DFT results

## CuLaScO₄ in I4mm, no. 107
DFT (PBEsol) results
density: 6.186 g/cm^3
⟨dNN⟩: 1.976 Å
cell parameter a: 3.705 Å
c lattice constant: 12.18 Å
mean Cu-site bond distance (CN = 5): 1.907 Å

## Sc₃YIn₂Ga₃Sb₉ in P31m, no. 157
DFT (PBEsol) results
density: 6.364 g/cm^3
⟨dNN⟩: 2.879 Å
cell parameter a: 6.986 Å
c lattice constant: 10.85 Å
mean Sb-site bond distance (CN = 6): 2.960 Å

## ZrRh in Pm-3m
r2SCAN meta-GGA results
density: 9.140 g/cm^3
⟨dNN⟩: 2.840 Å
cell parameter a: 3.279 Å
mean Zr-site bond distance (CN = 8): 2.840 Å
experimental value: a = 3.255 Å (diffraction)

## ZrGeSi2O8 in Pm
DFT (PBE) results
density: 4.993 g/cm^3
⟨dNN⟩: 1.853 Å
cell parameter a: 4.430 Å
lattice parameter b: 2.889 Å
c lattice constant: 9.042 Å
angle between the a and c axes of the conventional cell: 90.01 °

## AuPbAlAs₂ in Pmmm, no. 47
DFT-LDA results
density: 7.264 g/cm^3
⟨dNN⟩: 2.668 Å
cell parameter a: 3.691 Å
lattice parameter b: 4.979 Å
c lattice constant: 7.226 Å
mean Au-site bond distance (CN = 4): 2.628 Å

## CrMoC2 in P4/mmm
DFT (PBE) results
density: 7.332 g/cm^3
⟨dNN⟩: 2.117 Å
cell parameter a: 3.033 Å
c lattice constant: 4.233 Å
mean Cr-site bond distance (CN = 6): 2.135 Å

## TaZrC₂ in P4/mmm, no. 123
DFT (PBE) results
density: 10.24 g/cm^3
⟨dNN⟩: 2.281 Å
cell parameter a: 3.245 Å
c lattice constant: 4.562 Å
mean Zr-site bond distance (CN = 6): 2.290 Å

## hcp Cu in P63/mmc
DFT (PBEsol) results
density: 9.359 g/cm^3
⟨dNN⟩: 2.506 Å
cell parameter a: 2.506 Å
c lattice constant: 4.146 Å
mean Cu-site bond distance (CN = 12): 2.517 Å
experimental value: Cu (Fm-3m): density = 8900 kg/m³ (300 K)

## spinel Lu₂CdS₄, +0.8% biaxial strain in the (001) plane
r2SCAN meta-GGA results
density: 5.744 g/cm^3
⟨dNN⟩: 2.595 Å
shortest Lu–X distance (X in the first shell): 2.679 Å
d_max from Lu to its first coordination shell: 2.689 Å
out-of-plane strain ε⊥ for the (001) orientation: -1.054 %
experimental value: unstrained Lu2CdS4 (spinel, Fd-3m): density = 5.85 g/cm³

## CoCuAl2 in P-6m2
DFT (PBE) results
density: 5.618 g/cm^3
⟨dNN⟩: 2.492 Å
cell parameter a: 2.764 Å
c lattice constant: 7.883 Å
mean Co-site bond distance (CN = 12): 2.606 Å

## Mg4OSe3 in R3m
DFT (PBE) results
density: 3.162 g/cm^3
⟨dNN⟩: 2.363 Å
cell parameter a: 4.000 Å
c lattice constant: 39.80 Å
mean O-site bond distance (CN = 4): 2.260 Å

## Bi₂NClI₂ in P-4m2, no. 115
DFT (PBEsol) results
density: 7.100 g/cm^3
⟨dNN⟩: 2.944 Å
cell parameter a: 4.890 Å
c lattice constant: 7.054 Å
mean Bi-site bond distance (CN = 4): 2.746 Å